Formula, Symmetry, System, Functional, Remark, Result, expt.
(010) CaZnF4 surface, "Cmmm, No. 65", 3.5 Å film, DFT (PBEsol), -, EA 2.92 eV, -
(001) alpha-MgH2 surface, "P42/mnm, No. 136", 9.0 Å film, PBE+D3, -, EA 1.89 eV, -
Ni3RuPt2, "C2/m, No. 12", -, DFT (PBE), doubtful: it includes the strain energy of another functional's geometry, formation enthalpy 0.02 eV per atom, -
RuWN2, "P3m1, No. 156", -, DFT (PBE), -, a-axis length 2.890 angstrom; length of lattice vector c 6.396 angstrom, -
(11-20) α-GeTe surface, "R3m, No. 160", 16.9 Å film, DFT-LDA, -, calculated smallest direct gap 0.718 eV, -
3R-MoSe2, -, "freestanding sheet, 2 layers", HSE06@PBE, doubtful, IP 5.23 eV, -
InGaZnO4, R3m, "Sn substituting for Ga, 1 in 4", DFT (PBEsol), -, a-axis length 3.364 angstrom; length of lattice vector c 26.01 angstrom; ⟨d⟩ from the doped site to its 5 NNs 2.039 angstrom; change in average atomic volume 3.676 %, -
InGaAsSb, Pm, "neutral Sb vacancy (next to 1 Ga and 3 In), 32-atom cell, from the pure elements", MS2, doubtful: it includes the strain energy of another functional's geometry, formation enthalpy 1.92 eV, -
Sn6SiGe3, "Pm, No. 6", -, r2SCAN meta-GGA, -, volumetric mass density 5.339 g/cm3; nearest-neighbor distance averaged over all atoms 2.616 angstrom; a-axis length 7.576 angstrom; lattice constant b 4.403 angstrom; length of lattice vector c 18.04 angstrom; β angle of the conventional unit cell 97.84 degrees, -
Li2TaNbO6, "R3, No. 146", -, SevenNet-0+D3(BJ) (machine-learned potential), -, formation enthalpy -2.67 eV per atom, -
NbSiC2, "R3m, No. 160", "P substitutional on C (P_C) (next to 3 Nb and 1 Si), 1 in 14", DFT (PBE), -, D(E) averaged from about 0.4 eV below to about 0.4 eV above EF 0.414 states/eV per atom, -
rhombohedral Sb, "R-3m, No. 166", "substitutional Ge (Ge_Sb), 1 in 32", rSCAN, doubtful: it includes the strain energy of another functional's geometry, substitution energy 0.28 eV, -
rutile-type SiO2, -, -, r2SCAN+D3(BJ), -, V/N 7.7 A^3/atom, volume 7.76 Å³/atom (diffraction)
1T'-MoTe2, -, -, PBE+D3(BJ), -, a-axis length 6.331 angstrom; lattice constant b 3.464 angstrom; length of lattice vector c 13.18 angstrom; volumetric mass density 8.088 g/cm3; nearest-neighbor distance averaged over all atoms 2.722 angstrom; β angle of the conventional unit cell 93.81 degrees, "a = 6.335, b = 3.471, c = 13.853 Å (monoclinic 1T', powder, 300 K, X-ray pair distribution function refinement, on the paper's own axes), density 7.67 g/cm³ (β, monoclinic)"
(10-10) wurtzite GaAs surface, -, 13.7 Å film, Tersoff (force field), -, surface energy σ 0.80 J/m2, "GaAs (zinc-blende, F-43m): surface energy 0.86 J/m² ((110) face)"
ZnPS3, "C2/m, No. 12", "freestanding sheet, 1 layer", PBEsol+D3, -, IP 5.97 eV, -